DFT results

Mo$_4$TaN$_4$ [I4/m, no. 87] by DFT-PBEsol (remark: without LO-TO splitting) => highest zone-center phonon frequency 578 cm-1
NiPt$_7$Sn [Imm2, no. 44] by MACE-MPA-0 (machine-learned potential) (remark: without LO-TO splitting) => highest zone-center phonon frequency 170 cm-1
Nb$_2$Se$_5$ [Pmmn, no. 59] by rVV10 (remark: without LO-TO splitting) => highest zone-center phonon frequency 372 cm-1
MgSc$_2$Ni [P4/mmm, no. 123] by PET-OMat-S (machine-learned potential) (remark: without LO-TO splitting) => highest zone-center phonon frequency 238 cm-1
C$_{22}$H$_8$S$_6$ [P$\bar{1}$, no. 2], at 0.5 GPa by r²SCAN+D3(BJ) (remark: without LO-TO splitting) => highest zone-center phonon frequency 3216 cm-1
Cd$_5$ZnS$_4$Te$_2$ [P3m1, no. 156] by DFT-PBEsol (remark: without LO-TO splitting) => highest zone-center phonon frequency 308 cm-1
Hf2Pb2C [R-3m] by DFT-PBEsol (remark: without LO-TO splitting) => highest zone-center phonon frequency 591 cm-1
URuGa$_5$ [P4/mmm, no. 123] by PET-OMat-S (machine-learned potential) (remark: not the ground state; without LO-TO splitting) => highest zone-center phonon frequency 251 cm-1
InAsSTe2 [Imm2] by MACE-MPA-0 (machine-learned potential) (remark: without LO-TO splitting) => highest zone-center phonon frequency 189 cm-1
Na$_2$ZrTeO$_6$ [R$\bar{3}$, no. 148] by MACE-MPA-0 (machine-learned potential) (remark: without LO-TO splitting) => highest zone-center phonon frequency 766 cm-1
MnFe$_3$Al$_4$ [P4/mmm, no. 123] by DFT (LDA) (remark: without LO-TO splitting) => highest zone-center phonon frequency 363 cm-1
FeCu$_{12}$In$_3$ [P4/mmm, no. 123] by DFT-PBEsol (remark: without LO-TO splitting) => highest zone-center phonon frequency 251 cm-1
CO2 [P42/mnm] by rVV10 (remark: without LO-TO splitting) => highest zone-center phonon frequency 2274 cm-1; vs experiment: CO2 (alpha-CO2 (cubic), Pa-3): highest zone-centre phonon 2344 cm⁻¹ (film, 65 K, infrared transmission spectroscopy)
La$_4$Au$_3$Li [Pmm2, no. 25] by SevenNet-0 (machine-learned potential) (remark: without LO-TO splitting) => highest zone-center phonon frequency 296 cm-1
Ca$_5$Au$_4$Pb [P4/mmm, no. 123] by SevenNet-0 (machine-learned potential) (remark: without LO-TO splitting) => highest zone-center phonon frequency 165 cm-1
PuRh$_2$ [Fd$\bar{3}$m, no. 227] by PET-OMat-S (machine-learned potential) (remark: without LO-TO splitting) => highest zone-center phonon frequency 278 cm-1
ordered In$_{0.5}$Ga$_{0.5}$Sb [P4/mmm, no. 123] by PET-OMat-S (machine-learned potential) (remark: without LO-TO splitting) => highest zone-center phonon frequency 146 cm-1
ScCuGa2 [Cmcm] by DFT-PBEsol (remark: without LO-TO splitting) => highest zone-center phonon frequency 253 cm-1
MnCo$_2$Ni [P4/mmm, no. 123] by PET-OMat-S (machine-learned potential) (remark: not the ground state; without LO-TO splitting) => highest zone-center phonon frequency 237 cm-1
Sr$_2$Ag$_4$Si$_3$ [I$\bar{4}$m2, no. 119] by PET-OMat-S (machine-learned potential) (remark: without LO-TO splitting) => highest zone-center phonon frequency 300 cm-1
HfTiZr4Sn4 [P4/m] by PET-OMat-S (machine-learned potential) (remark: without LO-TO splitting) => highest zone-center phonon frequency 232 cm-1
Zr2MnPt9 [P4/mmm] by SevenNet-l3i5 (machine-learned potential) (remark: without LO-TO splitting) => highest zone-center phonon frequency 210 cm-1
Cd$_3$Bi$_2$S$_2$Cl$_8$ [C2/m, no. 12] by SevenNet-l3i5+D3(BJ) (machine-learned potential) (remark: without LO-TO splitting) => highest zone-center phonon frequency 336 cm-1
CoNi5Al2 [I4/mmm] by EAM (force field) (remark: without LO-TO splitting) => highest zone-center phonon frequency 346 cm-1
B$_3$AlP$_4$ [Amm2, no. 38] by PET-OMat-S (machine-learned potential) (remark: without LO-TO splitting) => highest zone-center phonon frequency 727 cm-1
Cd$_5$MnPt$_6$ [Immm, no. 71] by DFT-PBEsol (remark: without LO-TO splitting) => highest zone-center phonon frequency 197 cm-1
CdBe$_2$S$_2$Se [R3m, no. 160] by DFT-PBEsol (remark: without LO-TO splitting) => highest zone-center phonon frequency 599 cm-1
LiIrGe$_2$O$_6$ [R3, no. 146] by DFT-PBEsol (remark: without LO-TO splitting) => highest zone-center phonon frequency 644 cm-1
Cr$_3$Ni$_2$ [P4/mmm, no. 123] by DFT (LDA) (remark: doubtful: it relaxed to a cell whose proportions differ from the given one's by over 8%; without LO-TO splitting) => highest zone-center phonon frequency 314 cm-1
CsScS$_2$ [P6$_3$/mmc, no. 194] by DFT-PBEsol (remark: without LO-TO splitting) => highest zone-center phonon frequency 356 cm-1
ordered Hf$_{0.5}$Ti$_{0.5}$O$_2$ [P$\bar{4}$2$_1$m, no. 113], +1.6% (001) biaxial strain, out-of-plane dimension fixed by DFT-PBEsol (remark: without LO-TO splitting) => highest zone-center phonon frequency 762 cm-1
Heusler MnNi2Sb [Fm-3m] by DFT-PBEsol (remark: without LO-TO splitting) => highest zone-center phonon frequency 204 cm-1